Calculated properties

Sn2CoPd5 (space group Pmm2, No. 25), at 2.5 GPa
functional: DFT (PBE)
volume: 15.8 Å³ per atom

NbTaSb2O10 (space group Pm, No. 6)
functional: PET-OMAD-S (machine-learned potential)
volume: 13.8 Å³ per atom

Al2MoTi (space group Amm2, No. 38)
functional: EAM (force field)
volume: 17.3 Å³ per atom

CdGeNP (space group P3m1, No. 156)
functional: PET-OMat-S (machine-learned potential)
volume: 18.8 Å³ per atom

Ge3Si3N8 (space group R-3m, No. 166), -1.2% uniaxial strain along [0001]
functional: DFT (PBEsol)
volume: 9.0 Å³ per atom

MnRb6O4 (space group P63mc, No. 186)
functional: PBE+U
volume: 23.1 Å³ per atom

ZnCd2NiMg2 (space group F222, No. 22), -1% uniaxial strain along [100]
functional: PET-OMat-S (machine-learned potential)
volume: 18.3 Å³ per atom

GeSi5 (space group Imm2, No. 44), at 8 GPa
functional: GFN1-xTB (tight binding)
volume: 20.7 Å³ per atom

TaLi7S6 (space group R3, No. 146)
functional: DFT (LDA)
volume: 16.2 Å³ per atom

Al4Sr (space group I4/mmm, No. 139), +1.5% biaxial strain in the (110) plane
functional: PET-MAD-S 1.6 (machine-learned potential)
volume: 22.6 Å³ per atom

GaInZn3O6 (space group R3m, No. 160)
functional: DFT (PBE)
volume: 12.3 Å³ per atom

CuAu-ordered GaInP2
functional: GFN1-xTB (tight binding)
volume: 24.1 Å³ per atom

PbGeSiO6 (space group P2, No. 3)
functional: SevenNet-l3i5 (machine-learned potential)
volume: 18.3 Å³ per atom

Ta (space group Im-3m)
functional: DFT (LDA)
volume: 17.3 Å³ per atom
lab value: volume = 18.06 Å³/atom (diffraction)

titanium orthosilicate (space group F-43m, No. 216)
functional: MACE-MPA-0 (machine-learned potential)
volume: 20.9 Å³ per atom

InB2N2Sb (space group Cm, No. 8)
functional: DFT (PBEsol)
volume: 20.7 Å³ per atom

Ruddlesden-Popper Sr2SnO4 (space group I4/mmm), +2% biaxial strain in the (001) plane
functional: rigid-ion Morse (force field)
volume: 15.4 Å³ per atom

ZnCdSe2 (space group P3m1, No. 156)
functional: DFT (PBEsol)
volume: 25.2 Å³ per atom

CaCo2Si2O8 (space group P1)
functional: PBE+U
volume: 14.4 Å³ per atom

In3P2As (space group Pmm2, No. 25), -2% biaxial strain in the (001) plane
functional: PET-OMat-S+D3(BJ) (machine-learned potential)
volume: 26.1 Å³ per atom

Ti2CaBaO6 (space group P4mm, No. 99), +2% uniaxial strain along [110]
functional: MACE-MPA-0 (machine-learned potential)
volume: 12.7 Å³ per atom

NbHfCN (space group P4/mmm, No. 123)
functional: PBE+rVV10L
volume: 11.5 Å³ per atom

PdCoSi2 (space group P21/m, No. 11)
functional: SevenNet-l3i5 (machine-learned potential)
volume: 13.4 Å³ per atom

CuCoGeSi (space group Pm, No. 6)
functional: MACE-MPA-0 (machine-learned potential)
volume: 13.3 Å³ per atom

W3GeSi5 (space group Fmm2), -1% uniaxial strain along [001]
functional: DFT (PBE)
volume: 13.9 Å³ per atom

CoPdOSe (space group R3m, No. 160), -1.5% uniaxial strain along [0001]
functional: DFT (PBEsol)
volume: 13.7 Å³ per atom

L10 NiCu (space group P4/mmm), -2.4% biaxial strain in the (001) plane
functional: DFT (PBEsol)
volume: 10.6 Å³ per atom

FeNi (space group Pmmn, No. 59)
functional: DFT (PBEsol)
volume: 10.8 Å³ per atom
lab value: FeNi (P4/mmm): volume = 11.49 Å³/atom (diffraction)

NbZr3O8 (space group Pmm2)
functional: DFT (PBE)
volume: 11.5 Å³ per atom

ZrCe3O8 (space group C2/m, No. 12), -1.5% biaxial strain in the (100) plane
functional: DFT (PBEsol)
volume: 12.4 Å³ per atom

FeCo (space group R-3m, No. 166)
functional: EAM (force field)
volume: 11.3 Å³ per atom
lab value: FeCo (Pm-3m): volume = 11.66 Å³/atom (diffraction)

indium trifluoride (space group P321, No. 150)
functional: PET-MAD-S 1.6 (machine-learned potential)
volume: 17.6 Å³ per atom
lab value: InF3 (R-3c): volume = 15.19 Å³/atom (diffraction)